Lu(H2PO2)3 (R-3) by PBEsol → enthalpy of formation -1.5 eV per atom
danburite (CaSi2B2O8) by PBE0 → enthalpy of formation -2.9 eV per atom
InAlO3 (P63/mmc, No. 194) by r2SCAN+rVV10 → enthalpy of formation -2.6 eV per atom
K3HTe (Pm-3m) by r2SCAN+rVV10 → enthalpy of formation -0.9 eV per atom
2H-MoSe2 (P63/mmc, No. 194) by r2SCAN+D4 → enthalpy of formation -0.8 eV per atom [experiment: formation enthalpy = -234.2 kJ/mol (powder, 298.15 K, fluorine-combustion calorimetry)]
BaZnSb2 (P4/nmm, No. 129) by r2SCAN+rVV10 → enthalpy of formation -0.8 eV per atom
ZnBeI4 (I-4) by r2SCAN+rVV10 → enthalpy of formation -0.7 eV per atom
Cs2SnP2 (C2/c, No. 15) by r2SCAN+rVV10 → enthalpy of formation -0.5 eV per atom
InI2Br (I4/mmm, No. 139) by r2SCAN+rVV10 → enthalpy of formation -0.6 eV per atom
BaB4O7 (P2/c, No. 13) by r2SCAN → enthalpy of formation -2.7 eV per atom
monoclinic LaS2 by r2SCAN+rVV10 → enthalpy of formation -2.2 eV per atom [experiment: LaS2 (phase not stated): formation enthalpy = -656 kJ/mol (298 K)]
LaTiSi3 (P63/mmc, No. 194) by r2SCAN → enthalpy of formation -0.7 eV per atom
K2PbSnO3 (R3m) by r2SCAN → enthalpy of formation -1.5 eV per atom
PtBi2 (Fm-3m, No. 225) by PBEsol → enthalpy of formation -0.2 eV per atom
SrMg2WN4 (I-42m) by r2SCAN → enthalpy of formation -1.1 eV per atom
gamma-AgI by LDA → enthalpy of formation -0.1 eV per atom [experiment: formation enthalpy = -14.91 kcal/mol (zinc blende (γ))]
BaSrTl6 (P4/mmm) by r2SCAN → enthalpy of formation -0.3 eV per atom
Ca5Au2 (C2/c, No. 15) by r2SCAN+rVV10 → enthalpy of formation -0.5 eV per atom
Ac2O2(CN2) (P-3m1, No. 164) by r2SCAN+rVV10 → enthalpy of formation -2.3 eV per atom
Sc2S3 (Fddd, No. 70) by HSE06 → enthalpy of formation -2.2 eV per atom [experiment: formation enthalpy = -1171.5 kJ/mol (298 K)]
MgThS3 (Cmcm, No. 63) by PBEsol → enthalpy of formation -1.8 eV per atom
LiAuF4 (I4/mcm, No. 140) by r2SCAN+rVV10 → enthalpy of formation -1.9 eV per atom
CaY4Si3 (P-31m, No. 162) by r2SCAN → enthalpy of formation -0.7 eV per atom
Hg3In2Se6 (R3, No. 146) by r2SCAN+rVV10 → enthalpy of formation -0.4 eV per atom
Cr2CN (P-6m2, No. 187) by PBEsol → enthalpy of formation -0.5 eV per atom
Sr3In (Fm-3m, No. 225) by r2SCAN → enthalpy of formation -0.2 eV per atom
TcIr4PtBe4 (P4/mmm, No. 123) by PBEsol → enthalpy of formation -0.6 eV per atom
VSbO5 (Cmcm, No. 63) by r2SCAN → enthalpy of formation -2.0 eV per atom
LiNbWO6 (R3, No. 146) by r2SCAN → enthalpy of formation -2.6 eV per atom
TlPbBiF6 (P3m1) by r2SCAN+rVV10 → enthalpy of formation -2.4 eV per atom
CsPd4P2 (Cmmm, No. 65) by PBE → enthalpy of formation -0.5 eV per atom
YBiSe (P4/nmm) by r2SCAN+rVV10 → enthalpy of formation -1.4 eV per atom